DFT results

At the HSE06@PBE level, the (111) facet of fluorite CdF2 (9.5 Å film) shows a theoretical direct band gap of 5.399 eV. Measurements on bulk CdF2 (Fm-3m) find a smallest direct gap of 8.7 eV.
At the PBE+D3(BJ) level, the (010) facet of InGa2Al2As5 (space group No. 8) (6.2 Å film) shows a theoretical direct band gap of 0.667 eV.
At the HSE06@PBE level, the (11-20) facet of Ba2OS (space group No. 156) (6.9 Å film) shows a theoretical direct band gap of 2.998 eV.
At the DFT-PBEsol level, ordered W0.5Mo0.5O3 (space group No. 6) shows a theoretical direct band gap of 2.371 eV.
At the DFT-PBEsol level, the (0001) facet of ilmenite ZnSnO3 (9.4 Å film) shows a theoretical direct band gap of 2.106 eV. In the lab, bulk ZnSnO3 (R-3) shows an optical gap of 3.7 eV (at an unstated temperature, by optical absorption).
At the DFT-HSE06 level, delta-GaSe (space group P63mc) shows a theoretical direct band gap of 1.673 eV. As measured, GaSe (P63mc) has a band gap of 3.5 eV (film, 1 layer, 77 K, scanning tunnelling spectroscopy).
At the HSE06@PBE level, the (11-20) facet of ordered AlAs0.5P0.5 (space group No. 156) (9.8 Å film) shows a theoretical direct band gap of 2.458 eV.
According to PBE0@PBE, the (100) facet of Ge5Si (space group No. 119) (8.1 Å film, hydrogen-capped) has a theoretical direct band gap of 2.382 eV.
According to DFT (LDA), an ultrathin sheet of ordered GaTe0.5Se0.5 (space group No. 160) (4 layers) has a theoretical direct band gap of 0.373 eV. When GaTe0.5Se0.5 (alloy, monoclinic, C2/m) is measured, the band gap is 1.8 eV (nanostructure, photoluminescence).
According to HSE06@PBE, the (11-20) facet of A-type Y2O3 (7.3 Å film) has a theoretical direct band gap of 4.342 eV. When bulk Y2O3 (Ia-3) is measured, the band gap is 5.5 eV.
According to PBE0@PBE, the (100) surface of ZrO2 (space group P42/nmc) (14.3 Å film) has a theoretical direct band gap of 6.197 eV. Measurements on ZrO2 (tetragonal, P42/nmc) find a smallest direct gap of 5.87 eV (film, nanostructure, 5 nm layers in Al2O3 nanolaminate, Al2O3 absorption subtracted, optical transmission and reflection).
At the DFT (LDA) level, the (001) facet of ordered Ge0.5Si0.5O2 (space group No. 113) (11.2 Å film) shows a theoretical direct band gap of 0.847 eV.
At the HSE06@PBE level, the (10-10) facet of wurtzite AlSb (7.6 Å film) shows a theoretical direct band gap of 1.761 eV. In the lab, bulk AlSb (zincblende, F-43m) shows a smallest direct gap of 2.3 eV (0 K, at zone centre).
According to HSEsol, the (100) facet of TiGeO4 (space group No. 31) (4.4 Å film) has a theoretical direct band gap of 2.519 eV.
According to HSE06+D3(BJ), the (10-10) facet of K2Pb2Si2O7 (space group No. 147) (9.9 Å film) has a theoretical direct band gap of 4.367 eV.
According to optB88-vdW, the (001) facet of TiMoN2O2 (space group No. 12) (18.9 Å film) has a theoretical direct band gap of 1.530 eV.
At the DFT-PBE level, the (110) facet of cubic ZnTe (10.6 Å film) shows a theoretical direct band gap of 2.229 eV. As measured, bulk ZnTe (zincblende, F-43m) has a band gap of 2.3 eV.
According to LAK, a sheet of Mo4Se7S (space group R3m) (2 layers) has a theoretical direct band gap of 1.538 eV.
According to r²SCAN+D3(BJ), an ultrathin sheet of InGaSSe (space group No. 186) (1 layer) has a theoretical direct band gap of 1.791 eV.
According to DFT-PBE, the (100) facet of LiCuBr2 (space group No. 31) (4.0 Å film) has a theoretical direct band gap of 2.552 eV.
According to DFT (LDA), the (110) surface of 3C-SiC (space group F-43m) (13.9 Å film, hydrogen-capped) has a theoretical direct band gap of 1.698 eV. As measured, bulk SiC (cubic, F-43m) has a smallest direct gap of 6.0 eV (300 K).
At the DFT-PBEsol level, the (10-10) facet of ordered Si0.5Ge0.5 (space group No. 186) (10.2 Å film, hydrogen-capped) shows a theoretical direct band gap of 0.662 eV.
At the HSE06@PBE level, the (11-20) facet of SnGeSi4 (space group No. 156) (6.1 Å film, hydrogen-capped) shows a theoretical direct band gap of 2.081 eV.
At the r²SCAN+D3(BJ) level, an ultrathin sheet of NbMoReS6 (space group No. 8) (1 layer) shows a theoretical direct band gap of 1.386 eV.